{"formula": "3R β-CuCNS", "case": "+1% uniaxial strain parallel to [11-20]", "xc": "PBEsol", "total energy per atom referenced to zero strain [meV per atom]": 0.209, "applied uniaxial stress (σ > 0 for tension) [GPa]": 0.396}
{"formula": "Be2CdZnS4", "sg": "P3m1, no. 156", "xc": "r2SCAN", "min. optical phonon freq. at Γ (imag. as negative) [1/cm]": 44.43, "mean electronic dielectric constant ε∞": 5.258, "mean long-wavelength refractive index": 2.293, "optical birefringence (extraordinary minus ordinary)": 0.098}
{"formula": "Ti6O", "sg": "P-31m, no. 162", "xc": "r2SCAN", "remark": "without LO-TO splitting", "highest optical phonon frequency at Γ [1/cm]": 503}
{"formula": "Pb4Sn2SeSTe4", "sg": "Cm, no. 8", "xc": "r2SCAN", "GH [GPa]": 17.96, "Hill-averaged Young's modulus [GPa]": 44.72, "Poisson's ratio (Hill)": 0.245, "speed of sound (longitudinal, polycrystalline) [km/s]": 2.711, "aggregate shear-wave velocity VS [km/s]": 1.575, "θD from the mean sound velocity [K]": 163.4}
{"formula": "Cu6InSb", "sg": "P-6m2", "xc": "LDA", "remark": "doubtful: it includes the strain energy of another functional's geometry", "formation energy from the elements [eV per atom]": 0.03}
{"formula": "hafnium oxide (HfO2)", "sg": "C2/m, no. 12", "case": "same cell size and shape as TiO2", "xc": "LDA", "theoretical VBM–CBM gap [eV]": 4.46, "experiment": "unstrained HfO2 (monoclinic, P21/c): band gap 5.7 eV"}
{"formula": "MgZn5Se6", "sg": "P3m1", "xc": "PET-OMAD-S (machine-learned potential)", "elastic stiffness constant C44 [GPa]": 20.14, "Poisson's ratio (Hill)": 0.317, "speed of sound (longitudinal, polycrystalline) [km/s]": 4.303, "aggregate shear-wave velocity VS [km/s]": 2.229, "θD from the mean sound velocity [K]": 261.4}
{"formula": "La2AgSi", "sg": "Pmmm, no. 47", "xc": "MACE-MPA-0 (machine-learned potential)", "remark": "doubtful: it relaxed to a cell whose proportions differ from the given one's by over 8%", "elastic stiffness constant C44 [GPa]": 19.53, "Poisson's ratio (Hill)": 0.398, "speed of sound (longitudinal, polycrystalline) [km/s]": 3.211, "aggregate shear-wave velocity VS [km/s]": 1.321, "θD from the mean sound velocity [K]": 148.5}
{"formula": "AlHf4N4", "sg": "I4/m, no. 87", "xc": "HSEsol+SOC", "theoretical VBM–CBM gap [eV]": 0.00}
{"formula": "V2SiMoC4", "sg": "P3m1, no. 156", "xc": "PET-MAD-S 1.6 (machine-learned potential)", "min. optical phonon freq. at Γ (imag. as negative) [1/cm]": 82.55}
{"formula": "Ra2LuBiO6", "sg": "C2/m", "case": "on the lattice of Ra2LaBiO6", "xc": "r2SCANh+SOC", "theoretical VBM–CBM gap [eV]": 2.19}
{"formula": "BaAgAu2Zn", "sg": "I-4m2, no. 119", "xc": "HSE06", "min. optical phonon freq. at Γ (imag. as negative) [1/cm]": 45.04}
{"formula": "Sr4Sc4In3Ga", "sg": "I4mm, no. 107", "case": "+2% uniaxial strain parallel to [110]", "xc": "PET-OMat-S (machine-learned potential)", "total energy per atom referenced to zero strain [meV per atom]": 2.433, "applied uniaxial stress (σ > 0 for tension) [GPa]": 1.174}
{"formula": "NaYAs2O7", "sg": "C2, no. 5", "case": "-2% uniaxial strain parallel to [100]", "xc": "PBEsol", "remark": "without LO-TO splitting", "highest optical phonon frequency at Γ [1/cm]": 882}
{"formula": "Cu4AgIn", "sg": "C2/m, no. 12", "case": "same cell size and shape as Au4AgIn", "xc": "PBEsol", "density of states N(E) averaged over approximately EF ± 0.2 eV [states/eV per atom]": 0.354}
{"formula": "Zr3RhAl3Sn2", "sg": "P-62m, no. 189", "xc": "LDA", "V/N [Å3/atom]": 18.7}
{"formula": "BaCu", "sg": "Cmcm", "xc": "PBEsol", "D_calc [g/cm³]": 5.346, "⟨dNN⟩ [Å]": 2.836, "lattice parameter a [Å]": 4.402, "lattice parameter b [Å]": 12.90, "unit-cell edge length c [Å]": 4.394, "average of the 2 shortest interatomic distances from the Cu site [Å]": 2.483}
{"formula": "Y6AlSn", "sg": "P4/mmm", "case": "on the lattice of Sc6AlSn", "xc": "HSE06", "theoretical VBM–CBM gap [eV]": 0.00}
{"formula": "Cd3Ga3Bi3SeS2", "sg": "Cm, no. 8", "xc": "PET-OMat-S (machine-learned potential)", "min. optical phonon freq. at Γ (imag. as negative) [1/cm]": 33.12}
{"formula": "wurtzite cadmium sulfide", "sg": "P63mc, no. 186", "case": "-2.25% uniaxial strain parallel to [1-100]", "xc": "HSE06", "theoretical VBM–CBM gap [eV]": 2.12, "experiment": "unstrained CdS (greenockite, P63mc): band gap 2.4 eV"}
{"formula": "BeZnGe2As4", "sg": "I-4, no. 82", "xc": "SevenNet-l3i5 (machine-learned potential)", "V/N [Å3/atom]": 21.9}
{"formula": "AsSCl", "sg": "P63mc, no. 186", "xc": "rev-vdW-DF2", "V/N [Å3/atom]": 22.7}
{"formula": "Co8AgPd", "sg": "C2/m", "xc": "PBEsol", "bulk modulus K [GPa]": 208}
{"formula": "2H-SnS2", "sg": "P-3m1", "case": "+2.4% uniaxial strain along [11-20], other dimensions held", "xc": "DD-RSH-CAM", "theoretical VBM–CBM gap [eV]": 2.33, "experiment": "unstrained SnS2 (CdI2 type, berndtite, P-3m1): band gap 2.2 eV"}
{"formula": "CaLa2TiO6", "sg": "C2/m, no. 12", "xc": "HSE06", "D_calc [g/cm³]": 5.663, "⟨dNN⟩ [Å]": 2.070, "lattice parameter a [Å]": 9.890, "lattice parameter b [Å]": 5.711, "unit-cell edge length c [Å]": 5.756, "angle β between the conventional lattice vectors a and c [deg]": 123.6}
{"formula": "TlSrFCl2", "sg": "P21/m, no. 11", "xc": "r2SCAN+rVV10", "formation energy from the elements [eV per atom]": -2.50}
{"formula": "SnTiSe2Te2", "sg": "P3m1, no. 156", "xc": "r2SCAN+SOC", "density of states N(E) averaged over approximately EF ± 0.2 eV [states/eV per atom]": 0.270}
{"formula": "Mn9Co2Pt", "sg": "P-3m1, no. 164", "xc": "PET-OMat-S (machine-learned potential)", "GH [GPa]": 87.28, "Hill-averaged Young's modulus [GPa]": 213.0, "highest Γ-point phonon frequency of the simulation cell [1/cm]": 287.4, "Poisson's ratio (Hill)": 0.220, "speed of sound (longitudinal, polycrystalline) [km/s]": 5.080, "aggregate shear-wave velocity VS [km/s]": 3.043}
{"formula": "rubidium hexachlorostannate (Rb2SnCl6)", "sg": "P-3m1, no. 164", "xc": "r2SCAN-L", "V/N [Å3/atom]": 28.2, "experiment": "Rb2SnCl6 (Fm-3m): volume 28.94 Å³/atom (diffraction)"}
{"formula": "L10 TaIr", "case": "+1.5% uniaxial strain parallel to [100]", "xc": "r2SCAN", "V/N [Å3/atom]": 15.9, "experiment": "unstrained TaIr (Pmma): volume 15.47 Å³/atom (diffraction)"}
{"formula": "BaPdInGa", "sg": "R3m", "xc": "WC", "density of states N(E) averaged over approximately EF ± 0.2 eV [states/eV per atom]": 0.749, "mean Fermi velocity ⟨vF⟩ [10⁵ m/s]": 4.105}
{"formula": "PbSnSSe", "sg": "P2/m, no. 10", "case": "(010) plane strained biaxially by +1.6%", "xc": "r2SCAN", "V/N [Å3/atom]": 27.5}